Calculated properties

1. MgGaPd2 [No. 225]: BEEF-vdW volume 15.7 Å³/atom
2. CdZnSeTe [Pmm2], +1% biaxial strain in the (001) plane: SOGGA volume 27.9 Å³/atom
3. hafnium ditelluride (HfTe2) [No. 166]: r²SCAN+D3(BJ) volume 31.7 Å³/atom
4. SnPt3O8 [C2/m]: DFT (PBEsol) volume 11.0 Å³/atom
5. Mg3CoMn6O16 [No. 156]: r2SCAN meta-GGA (remark: not the ground state) volume 10.1 Å³/atom
6. Hf3TaN [No. 221]: DFT-LDA volume 16.7 Å³/atom
7. Ba4ZrSnO8 [Cmmm]: DFT-LDA volume 16.1 Å³/atom
8. L10 iron platinum: BEEF-vdW volume 14.2 Å³/atom [measured: volume 13.70 Å³/atom (diffraction)]
9. KSeO2Cl [No. 11]: DFT-LDA volume 20.2 Å³/atom
10. ZrPd2Ga [Fm-3m]: r2SCAN meta-GGA volume 16.5 Å³/atom
11. Au8SnSi [No. 111]: r²SCAN+D3(BJ) volume 19.3 Å³/atom
12. Pd2In3 [P-3m1]: WC volume 20.0 Å³/atom
13. copper selenophosphate (Cu3PSe4) [No. 215]: DFT (PBEsol) volume 20.1 Å³/atom [measured: Cu3PSe4 (Pmn21): volume 20.39 Å³/atom (diffraction)]
14. MoRh [No. 123]: r2SCAN meta-GGA volume 14.5 Å³/atom
15. ZrMo2CN2 [No. 44]: DFT (PBEsol) volume 10.8 Å³/atom
16. Sn3Ge2Si3 [No. 156]: HSE06 hybrid DFT volume 25.9 Å³/atom
17. TaGe2 [P6222]: rSCAN volume 16.0 Å³/atom [measured: volume 15.79 Å³/atom (diffraction)]
18. MgZr [No. 129]: LAK (remark: doubtful: it relaxed to a cell whose proportions differ from the given one's by over 8%) volume 23.3 Å³/atom
19. xenon (Xe) [No. 194], at 1.5 GPa: sX-LDA volume 44.3 Å³/atom
20. white phosphorus [No. 2]: HSE06+D3(BJ) volume 23.3 Å³/atom [measured: volume 26.47 Å³/atom (158 K, diffraction)]
21. MgIn5O8 [F-43m]: DFT (PBEsol) volume 13.5 Å³/atom
22. BaHgAsH [No. 129]: DFT (PBEsol) volume 21.6 Å³/atom
23. K2TeI4 [No. 139]: BEEF-vdW volume 47.6 Å³/atom
24. NaHS [P21/m]: r²SCAN+D3(BJ) volume 16.4 Å³/atom
25. RuPt2NiAl4 [Cmmm]: r2SCAN meta-GGA volume 13.4 Å³/atom
26. Y4SiGeS2 [No. 119]: r²SCAN+SOC volume 23.4 Å³/atom
27. NbRuBi [No. 216]: DFT-LDA volume 19.7 Å³/atom
28. BClBrI [No. 11], at 3 GPa: DFT-LDA volume 24.3 Å³/atom
29. Pd2AuCu3 [P4/mmm]: r²SCAN+SOC volume 13.6 Å³/atom
30. Pb2OFBr [No. 67]: r2SCAN meta-GGA volume 22.1 Å³/atom
31. zinc-blende aluminum arsenide, -0.75% biaxial strain in the (110) plane: PET-OMat-S (machine-learned potential) volume 23.3 Å³/atom [measured: unstrained AlAs (F-43m): volume 22.67 Å³/atom (diffraction)]
32. Mg6GaAl [No. 123]: r2SCAN meta-GGA volume 20.4 Å³/atom